DFT results

WAu<sub>4</sub> [No. 87], uniaxially strained by +1% along [100]; DFT-LDA (remark: doubtful: the average over energy may be far from the value at the Fermi level itself, and can even change the other way); density of states within about 0.2 eV of the Fermi level: 0.988 states/eV per atom
TaFePt2 [I4/mmm], spins up-up-down; DFT (PBEsol); mean distance to the nearest neighbour: 2.706 Å
NiPt<sub>2</sub>PdSi<sub>4</sub> [No. 6]; WC; calculated band gap: 0.00 eV
LuAgSi [No. 189], applied [1-100]–[11-20] shear of +1.12%; r2SCAN meta-GGA; mean distance to the nearest neighbour: 2.720 Å; shortest distance from Ag to its first shell of neighbours: 2.620 Å; longest distance from Ag to its first shell of neighbours: 3.267 Å
Cs<sub>2</sub>Se<sub>5</sub> [No. 12]; revTPSS; mean electron mass: 0.45 electron masses
MgTi2O4 [Fd-3m], -2.4% biaxial strain in the (111) plane; DFT (PBEsol); volume: 10.4 Å³ per atom
LiAgAl<sub>2</sub>Se<sub>4</sub> [No. 82]; HISS; calculated band gap: 3.66 eV
Pd<sub>2</sub>Bi [No. 36]; r2SCAN meta-GGA; density of states within about 0.4 eV of the Fermi level: 0.350 states/eV per atom; shear modulus (Hill average): 26.60 GPa; Young's modulus (Hill average): 74.11 GPa; Poisson's ratio (Hill average): 0.393; longitudinal speed of sound in a polycrystal: 3.509 km/s; transverse speed of sound in a polycrystal: 1.473 km/s
C<sub>6</sub>H<sub>18</sub>Cr<sub>2</sub>N<sub>12</sub> [No. 148], pressure: 2 GPa; r2SCAN+rVV10 (remark: doubtful); hole mass (harmonic mean over directions): 7.515 m_e
ZrW2AlC4 [C2/m]; DFT (PBEsol); density of states within about 0.2 eV of the Fermi level: 0.291 states/eV per atom
ScPb<sub>2</sub>NbO<sub>6</sub> [No. 38]; MACE-MPA-0 (machine-learned potential); shear modulus (Hill average): 44.27 GPa; Young's modulus (Hill average): 114.6 GPa; Poisson's ratio (Hill average): 0.294; longitudinal speed of sound in a polycrystal: 4.527 km/s; transverse speed of sound in a polycrystal: 2.445 km/s; elastic Debye temperature: 332.9 K
InAl<sub>4</sub>P<sub>4</sub>As [No. 160]; DFT (PBEsol); mean electron mass: 0.33 electron masses
FeNi<sub>2</sub>Pd<sub>2</sub>Cu<sub>3</sub> [No. 99]; DFT (PBEsol); density: 9.985 g/cm³; mean distance to the nearest neighbour: 2.471 Å; lattice constant a: 3.790 Å; lattice constant c: 6.675 Å; mean distance from the Fe site to its 12 nearest neighbours: 2.571 Å
MgTiPd<sub>4</sub> [No. 65], in the MgTiAu<sub>4</sub> lattice; r2SCAN meta-GGA; density of states within about 0.2 eV of the Fermi level: 0.669 states/eV per atom
C<sub>11</sub>H<sub>20</sub>N<sub>2</sub>O<sub>3</sub> [No. 1]; rVV10 (remark: doubtful: the cell isn't fully relaxed); mean electron mass: 3.08 electron masses
V6TeSe [P3], at 12 GPa; DFT-LDA; density of states within about 0.4 eV of the Fermi level: 0.600 states/eV per atom
C<sub>2</sub>H<sub>6</sub>N<sub>10</sub>O<sub>2</sub> [No. 2]; rVV10 (remark: doubtful); mean electron mass: 4.29 electron masses
rock-salt plutonium bismuthide; DFT (PBEsol) (remark: doubtful); energy of formation: -0.39 eV per atom [expt.: formation enthalpy = -117 kJ/mol (298 K)]
SrSb<sub>4</sub>O<sub>6</sub>Br<sub>2</sub> [No. 139]; rVV10; energy of formation: -1.60 eV per atom
CaSe<sub>2</sub> [No. 15]; TM (remark: doubtful); mean electron mass: 0.20 electron masses
CoNiCu<sub>9</sub>Al [No. 156]; DFT (PBEsol); density: 8.655 g/cm³; mean distance to the nearest neighbour: 2.440 Å; lattice constant a: 4.010 Å; lattice constant c: 9.871 Å; mean distance from the Co site to its 14 nearest neighbours: 2.614 Å
Hf2ZrNi4Sb4 [I-42m]; HSE06 hybrid DFT (remark: doubtful: the k-points may have missed a band edge, or a crossing of bands); mean electron mass: 0.88 electron masses
M'-yttrium orthotantalate; DFT (PBEsol); volume: 12.1 Å³ per atom [expt.: volume = 12.25 Å³/atom (diffraction)]
zinc carbodiimide [No. 166]; PET-OMAD-S (machine-learned potential); shear modulus (Hill average): 28.19 GPa; Young's modulus (Hill average): 78.31 GPa; elastic constant C11: 149.0 GPa; elastic constant C12: 68.31 GPa; elastic constant C13: 83.24 GPa; elastic constant C33: 390.1 GPa